Formula; Space group; observed; Functional; Remark; Result
Li7Sn; No. 225; -; r2SCAN meta-GGA; the magnetic order is undecided; "site magnetic moment (max.) 0.09 Bohr magnetons; Js 0.00 T; modulus of the electron spin polarization P(EF) 0.0 %"
ZrC (zirconium carbide); No. 194; ZrC (Fm-3m): volume 12.98 Å³/atom (298 K, diffraction); r2SCAN meta-GGA; -; average volume per atom 14 Å³/atom
Li3Mg; No. 225; -; DFT (PBE); -; average volume per atom 20 Å³/atom
LaThTaO6; No. 36; -; PBEsol, harmonic; -; "lowest zone-centre optic phonon wavenumber calculated with PBEsol (negative when imaginary) 41 cm^-1; GGA-PBEsol frequency of the top Gamma-point phonon excluding the LO shift 862 cm^-1; lowest phonon frequency at cell-doubling q-points (PBEsol, negative if imaginary) -52 cm^-1; most negative imaginary-mode wavenumber calculated with the PBEsol functional (0 if none) -52 cm^-1; highest phonon frequency calculated with PBEsol 907 cm^-1"
FeTaCl2F6; No. 83; -; r²SCAN+U; -; total magnetic moment per atom 0.0 μB/atom
CaBiO2Br; No. 107; -; r²SCAN+rVV10; -; "crystal density 6.21 g/cm^3; signed distance to the hull of all other phases (positive above) 5 meV/atom; E_coh 4.52 eV atom⁻¹"
MgAgGa; No. 62; -; r2SCAN meta-GGA; -; calculated bandgap 0.0 eV
K2BaSnSe4; No. 121; -; HSE06 under pressure (with r²SCAN's cells and pressures); -; change in the lowest direct HSE06 energy gap per unit volumetric strain -0.81 eV
Rb2NiF4; No. 139; -; r²SCAN+rVV10; -; total magnetic moment per atom 0.0 μB/atom
In2SnTeBr2; No. 65; -; HSE06 hybrid DFT; -; calculated bandgap 0.7 eV
Os3Ir; No. 194; -; DFT (PBE); -; "crystal density 22.14 g/cm^3; E_coh 8.15 eV atom⁻¹; electronic density of states at the Fermi level N(EF) 0.65 per eV per atom"
KMo2As2; No. 139; -; r2SCAN meta-GGA; -; E_f -0.4 eV atom⁻¹